Simulation summary

Q: What does HSE06+D3 give for CO2-III [Cmce] (at 6 GPa)?
A: The volume per atom is 11.2 Å³ per atom.
Experiment gives CO2 (Pa-3) at ambient pressure a volume of 14.82 Å³/atom (150 K, diffraction).

Q: What does OFR2 give for ScB3N4 [P-43m] (P-42m order)?
A: The volume per atom is 7.9 Å³ per atom.

Task: estimate the MACE-MPA-0 (machine-learned potential) result for Ru2TaZrBa4O12 [R-3m] (-1% biaxial strain in the (0001) plane).
Answer: volume per atom 14.7 Å³ per atom

Q: What does r2SCAN+rVV10 give for Al2In4N3Sb3 [P3m1] (at 0.5 GPa)?
A: The volume per atom is 20.3 Å³ per atom.

Q: What does PET-OMAD-S (machine-learned potential) give for In7N3As3Sb [Imm2]?
A: The volume per atom is 22.7 Å³ per atom.

Q: What does rev-vdW-DF2 give for NbPt2S4Se2 [C2/m] (at 6 GPa)?
A: The volume per atom is 18.2 Å³ per atom.

Task: estimate the PET-OMat-S (machine-learned potential) result for Ti8N [P42/mnm].
Answer: volume per atom 15.7 Å³ per atom

Q: What does mBEEF give for Al2Ir3Ta [P4/mmm] (at 5 GPa)?
A: The volume per atom is 13.6 Å³ per atom.